Calculated properties

According to WC, ordered Si<sub>0.4375</sub>Ge<sub>0.5625</sub> in P3m1 (uniaxial strain ∥ [0001]: +1.6%) has a volume per atom of 21.8 Å³/atom. At the HSE level, Al3GaGeSb2Te in Cm shows a volume per atom of 28.1 Å³/atom. At the r²SCAN+D3(BJ)-ATM level, Bi3 S3 Sb1 Te3 in Pm shows a volume per atom of 30.3 Å³/atom. At the HSEsol+SOC level, As2 La2 O2 Pd1 Zn1 in P-4m2 (uniaxial strain ∥ [100]: +1.6%) shows a volume per atom of 18.3 Å³/atom. At the rMS-RPBEl level, C1 Cr2 La1 Si2 in P4/mmm (uniaxial strain ∥ [001]: -1%) shows a volume per atom of 14.3 Å³/atom. At the r²SCAN level, Ga1 La1 Li2 O4 in I-42m shows a volume per atom of 11.6 Å³/atom. At the HSE level, Cd1 Ga3 Rh2 in Fmmm shows a volume per atom of 17.9 Å³/atom. At the r²SCAN level, CaAu3B in P-6m2 shows a volume per atom of 17.9 Å³/atom. According to HSE, NiAu4 in I4/m has a volume per atom of 16.2 Å³/atom. According to HSE, C4 Cr1 Nb3 in Pm-3m has a volume per atom of 10.7 Å³/atom. At the vdW-DF3-opt1 level, As2 Hg1 in Fmmm shows a volume per atom of 23.2 Å³/atom. According to BEEF-vdW, S5 Se1 Ti3 in R3 has a volume per atom of 21.4 Å³/atom. At the MS0 level, SrYRu2Ge2 in P4mm shows a volume per atom of 21.8 Å³/atom. According to SCAN, Cu2 Pt1 in Fm-3m has a volume per atom of 15.4 Å³/atom. At the BLYP level, ordered CaTe<sub>0.2</sub>Se<sub>0.8</sub> in Immm (at a pressure of 1.5 GPa) shows a volume per atom of 27.9 Å³/atom. In experiments on Mo1 O4 Zn1 (P-1) at ambient pressure, the volume is 14.27 Å³/atom (diffraction). At the HSE level, Mo1 O4 Zn1 in I4<sub>1</sub>/a (at a pressure of 12 GPa) shows a volume per atom of 10.1 Å³/atom.